Computed values

formula & symmetry & case & measured & theory & remark & result \\
\hline
Cs4CuAu2Ag & Pmm2 & - & - & MACE-MPA-0 (machine-learned potential) & - & transverse sound velocity v$_{t}$ of the polycrystalline aggregate 1.026 km s⁻¹; Θ$_{D}$ (elastic) 97.13 K \\
1T-TaSe$_{2}$ & - & +1.6% [11$\bar{2}$0] uniaxial strain, lateral dimensions fixed & - & BEEF-vdW & - & frequency of the lowest Γ-point optical mode (negative values denote imaginary frequencies) 134.7 1/cm \\
Ba2RuInO6 & Fm-3m & +1.5% biaxial strain in the (111) plane & - & r2SCAN & not the ground state & frequency of the lowest Γ-point optical mode (negative values denote imaginary frequencies) 50.65 1/cm \\
KCdP & P$\bar{6}$m2, #187 & - & - & HSE06 & - & calculated band gap 0.8 eV \\
Hf$_{2}$Ge & I4/mcm, #140 & biaxially strained by -3% in the (001) plane & - & PBEsol & without LO-TO splitting & ω$_{max}$(Γ) 264 1/cm \\
Fe2CoMn2Ni & P4mm & on the lattice of Fe2CoPt2Ni & - & PBEsol & doubtful & calculated band gap 0.0 eV \\
SrAuAl$_{3}$ & I4mm, #107 & - & - & HSE06 & - & near-Fermi-level density of states (DOS, window half-width ≈ 0.2 eV) 0.336 states/eV per atom \\
TaPd$_{2}$ & Immm, #71 & biaxially strained by -0.75% in the (100) plane & TaPd2 (Immm): a = 2.896, b = 3.79, c = 8.397 Å (diffraction, on the paper's own axes) & r2SCAN & - & cell parameter a 2.902 Å; b-axis lattice constant 3.812 Å; unit-cell parameter c 8.381 Å; mass density 14.11 g cm⁻³; average nearest-neighbour interatomic distance 2.767 Å; shortest Ta–neighbor distance in the first coordination shell 2.767 Å \\